Simulation summary

indium oxide (P-3m1) was studied in DFT-r2SCAN, where its energy of formation equals -1.7 eV/atom. Measurements on In2O3 (Ia-3) find a formation enthalpy of -925.8 kJ/mol (298 K, Kubaschewski thermochemical tables).

Within MACE-MPA-0 (machine-learned potential), LiSrIn3P4 (P-43m) is found to have a bulk modulus of 53 GPa.

Within DFT-PBEsol, In3Ga2AsSb4 (R3m) ((0001) in-plane biaxial strain of -1.6%) is found to have a density of states within about 0.2 eV of the Fermi level of 0.074 states/eV per atom, an energy relative to the unstrained cell of 4.893 meV/atom and a mean in-plane stress, positive in tension of -1.568 GPa.

Within DFT-PBEsol, AlGe2TaO6 (Fm-3m) (at a pressure of 5 GPa) is found to have a hole mass (harmonic mean over directions) of 0.404 m_e.